Computed values

Within MACE-MPA-0 (machine-learned potential), WC-type NbN (P-6m2) is found to have a lowest optical phonon at the zone centre (negative if imaginary) of 525.0 cm⁻¹. Co3NCl2I (Pm, No. 6) was studied in r2SCAN (remark: doubtful: it includes the strain energy of another functional's geometry), where its energy of formation equals -0.3 eV per atom. Within WC, CaZn2P2 (P-3m1) (+4.5% uniaxial strain along [11-20]) is found to have a calculated smallest direct gap of 0.666 eV. Li3NbO4 (I4/mmm) was studied in r2SCAN+SOC, where its volume equals 9 Å³ per atom. Experimentally, Li3NbO4 (C2/m) has a volume of 9.48 Å³/atom (300 K, diffraction).